DFT results

Cu2TeS3 (Cc) by DFT-r2SCAN => high-frequency dielectric constant ε∞ 12.02
ZnGa2ZrN4 (R3m) by DFT-r2SCAN => high-frequency dielectric constant ε∞ 6.82
LiSnBr3 (R3c) by r2SCAN, of the electrons alone, at long wavelengths => refraction index 2.006, Δn 0.034
Zr2AlC MAX phase (P63/mmc) by DFT-r2SCAN => magnetization M 0.00 μB/atom
MgGeO3 ilmenite by the Bethe-Salpeter equation (on r2SCAN's bands) => Eb^BSE (lowest singlet exciton) 0.422 eV, E(first bright exciton) − E(S1) 0.000 meV, energy difference ΔE between the first non-dark singlet state and the lowest singlet state 0.000 meV
Rb2PtSe2 (Immm) by DFT-HSE06 => theoretical smallest direct gap 2.69 eV
KSbO2 (C2/c), gap: HSE06, wavelength: 589, thickness: 500 by r2SCAN with independent particles and HSE06's gap => IPA optical dielectric constant 3.81
Na5PrW4O16 (I41/a), nonmagnetic calculation by DFT-r2SCAN => V/N 14.4 A^3/atom
LuZn3AuSe5 (P3m1) by DFT-HSE06 => theoretical smallest direct gap 1.96 eV
TaF5 (C2/m) by DFT-HSE06 => static dielectric constant ε0 3.9
Ni2Al2Ge (P-3m1) by r2SCAN, from the Fermi surface => mean free-carrier plasma frequency ωpl 5.42 eV
Y5Pt4 (P41212) by DFT-r2SCAN => r.m.s. velocity on the Fermi surface 1.76 10⁵ m/s
TlAgSe (F-43m) by r2SCAN+rVV10 => theoretical density 8.55 g cm⁻³, signed distance to the hull of all other phases (positive above) 145 meV atom⁻¹, E_coh per atom 2.90 eV per atom [experiment: TlAgSe (TiNiSi type, Pnma): density = 8.93 g/cm³ (X-ray diffraction)]
Hg2SnF3 (R-3m) by r2SCAN+rVV10 => magnetization M 0.00 μB/atom
1T-PtS2 by DFT-r2SCAN => V/N 20.4 A^3/atom [experiment: volume = 18.26 Å³/atom (diffraction)]
SrNb2O6 (C2/m) by DFT-HSE06 => theoretical smallest direct gap 5.21 eV [experiment: SrNb2O6 (P21/c): band gap = 4.18 eV (powder, UV-vis diffuse reflectance absorption edge)]
Hg3Te2I2 (I213) by r2SCAN+rVV10 => V/N 35.6 A^3/atom [experiment: Hg3Te2I2 (C2/c): volume = 34.77 Å³/atom (diffraction)]
CaNbO3(OH) (Pc) by DFT-HSE06 => theoretical smallest direct gap 4.29 eV
Ca2PbSnSe4 (Cmmm) by DFT-HSE06 => theoretical smallest direct gap 0.44 eV
HgSO4 (Pmn21), temperature: 200 by Boltzmann equation in PET-MAD, on a structure that the potential relaxed and DFT didn't => fractional contribution of the wave-like channel to κph at T = 200 K from the BTE using a machine-learning potential (MLP) 19 %, fraction of the scattering of heat-carrying phonons arising from four-phonon (4ph) processes at 200 K in a Boltzmann transport calculation with a machine learning interatomic potential (MLIP) 23 %, phonon mean free path at 50% cumulative lattice thermal conductivity at 200 K (BTE, machine-learning potential) 4.3 nm
Li2ZnF4 (C2/m) by r2SCAN+rVV10 (remark: without LO-TO splitting) => top zone-centre optical mode 583 cm-1
MgV2O5(SO4) (P4/nmm) by DFT-r2SCAN => V/N 14.3 A^3/atom
InGaTe5 (I-4) by DFT-HSE06 => theoretical smallest direct gap 1.54 eV
Sc3BSb (Pm-3m) by DFT-r2SCAN => r2SCAN resistivity of a square wire of width 8 nm at room temperature 70.8 μΩ-cm